Simulation summary

crystal & space group & case & method & result & experiment \\
\hline
InP & - & -3% uniaxial strain along [001] & GGA-PBEsol & reciprocal of the direction-averaged inverse hole effective mass 0.102 m₀; Hill-averaged shear modulus G$_H$ 32.00 GPa; Young's modulus (Voigt–Reuss–Hill average) 83.22 GPa; E$_{strained}$ − E$_{unstrained}$ 4.020 meV per atom; tension-positive uniaxial stress -1.615 GPa & unstrained InP (F-43m): shear modulus 34.3 GPa (isotropic average of measured elastic constants), Young's modulus 89 GPa; unstrained InP (sphalerite, F-43m): hole mass 0.4 m_e \\
cubic MgBNi$_3$ & Pm$\bar{3}$m & - & GGA-PBEsol & ρ$_{calc}$ 6.286 g/cm³; avg. NN distance r$_{NN}$ 2.069 Å; lattice parameter a 3.821 Å; avg. NN distance at the B site (6 neighbors) 1.911 Å & - \\